crystal	space group	system	theory	remark	result	measured
MgGeTe2	R-3m	-	DFT (PBEsol)	-	shear modulus (Hill average) 30.94 GPa; Young's modulus (Hill average) 77.69 GPa; elastic constant C11 95.96 GPa; elastic constant C12 27.11 GPa; elastic constant C13 37.53 GPa	-
Mo2Ru3Al	Cmmm	-	r2SCAN meta-GGA	-	density 10.19 g/cm³; mean distance to the nearest neighbour 2.578 Å; lattice constant a 4.289 Å; lattice constant b 13.31 Å; lattice constant c 2.981 Å; mean distance from the Mo site to its 14 nearest neighbours 2.832 Å	-
CuIn3P2Se2	P-4m2	-	DFT (PBEsol)	-	bulk modulus 64 GPa	-
InAl4SbAs4	R3m	+1% biaxial strain in the (11-20) plane	HSEsol+SOC	-	volume 25.0 Å³/atom	-
B2 TiIr	-	-	DFT (PBEsol)	-	volume 14.7 Å³/atom	TiIr (P4/mmm): volume = 14.74 Å³/atom (diffraction)
AlGa3O4	P1	-	HSE06 hybrid DFT	-	theoretical band gap 3.18 eV	-
B19 TiAu	-	-	r2SCAN+SOC	-	magnetic moment 0.56 μB/atom	-
In3GaP2As2	Amm2	-	DFT (PBEsol)	-	lowest optical phonon at the zone centre (negative if imaginary) 43.62 cm⁻¹	-
LiAgO2	Pmna	lattice fixed to that of PdAgO2	HSE06 hybrid DFT	-	theoretical band gap 1.65 eV	-
Zn2HfSnO6	P21/c	-	r2SCAN meta-GGA	-	mean distance from Hf to its 6 nearest neighbours 2.088 Å; mean distance from Sn to its 6 nearest neighbours 2.068 Å	-
CdMg2ZnSeTe3	Amm2	-	HSE06 hybrid DFT	-	theoretical band gap 1.57 eV	-
Ba3SrN4Cl2	P1	-	r2SCAN meta-GGA	-	density 4.582 g/cm³; mean distance to the nearest neighbour 2.150 Å; lattice constant a 4.273 Å; lattice constant b 7.075 Å; lattice constant c 7.961 Å; mean distance from Sr to its 5 nearest neighbours 2.665 Å	-
AuSi2P3	Imm2	-	PET-OMat-S+D3(BJ) (machine-learned potential)	-	formation energy -0.14 eV/atom	-
In3Se2S2	C2/m	-	HSE06 hybrid DFT	-	density of states within about 0.2 eV of the Fermi level 0.176 states/eV per atom; shear modulus (Hill average) 28.60 GPa; Young's modulus (Hill average) 71.22 GPa; Poisson's ratio (Hill average) 0.245; longitudinal speed of sound in a polycrystal 3.888 km/s; transverse speed of sound in a polycrystal 2.259 km/s	-
Ti2PdNi3Al2	P-4m2	-	DFT-LDA	-	volume 12.7 Å³/atom	-
delafossite PdCoO2	R-3m	+1.6% biaxial strain in the (10-10) plane	optB88-vdW	-	theoretical band gap 0.00 eV	unstrained PdCoO2 (R-3m): band gap = 0 eV (a metal, no gap)
SrPb2F6	Immm	-	r2SCAN+rVV10	-	formation energy -3.15 eV/atom	-
2H-NbSe2	-	-	optB88-vdW	-	volume 22.8 Å³/atom	volume = 21.44 Å³/atom (diffraction)
Zr2Zn2Sn	Cmmm	-	r2SCAN+rVV10+SOC	-	formation energy -0.46 eV/atom	-
CaLiYIn	F-43m	-	RPA@r2SCAN	-	formation energy -0.30 eV/atom	-
MnRhPtZn	F-43m	-	r2SCAN-L	-	magnetic moment 1.10 μB/atom	-
Y2AgAuTe	P-6m2	6 GPa	r2SCAN meta-GGA	-	volume 24.7 Å³/atom	-
Na2SrSnTe4	I-42m	-	PET-MAD-S 1.6 (machine-learned potential)	-	elastic constant C11 38.85 GPa; elastic constant C12 13.53 GPa; elastic constant C13 17.47 GPa; elastic constant C33 47.17 GPa; elastic constant C44 4.31 GPa	-
MnInSn	I4mm	-	TASK	-	density of states within about 0.2 eV of the Fermi level 0.458 states/eV per atom; mean Fermi velocity 7.678 10⁵ m/s; spin polarisation near the Fermi level -10.72 %; largest spin moment on one atom 3.974 μB	-
antiperovskite Sr3PbO	Pm-3m	-	AM05	-	volume 27.2 Å³/atom	volume = 27.32 Å³/atom (diffraction)
Ge2BiSbSe5	Cm	+1% [100] uniaxial strain	DFT (PBEsol)	-	lowest optical phonon at the zone centre (negative if imaginary) -46.36 cm⁻¹	-
BaHfP2	C2/m	-	r2SCAN meta-GGA	-	lattice constant a 6.873 Å; lattice constant b 3.966 Å; lattice constant c 7.570 Å; density 6.379 g/cm³; mean distance to the nearest neighbour 2.809 Å; mean distance from Hf to its 6 nearest neighbours 2.687 Å	-
Al5P2As2Sb	R3m	-	r2SCAN meta-GGA	-	electron effective mass 0.33 m_e	-
Bi3AlSe6	R3m	-	HSE06+D3(BJ)	-	lowest optical phonon at the zone centre (negative if imaginary) 21.41 cm⁻¹	-
Be2CdZnSe4	R3m	-	r2SCAN+D4	-	theoretical smallest direct gap 2.003 eV	-
AuSn2	Pnnm	-	BEEF-vdW	doubtful: it relaxed to a cell whose proportions differ from the given one's by over 8%	volume 27.2 Å³/atom	AuSn2 (Pbca): volume = 23.88 Å³/atom (diffraction)
NaLiO	Cmmm	-	r2SCAN meta-GGA	-	highest zone-centre vibration of the computed cell 635.2 cm⁻¹	-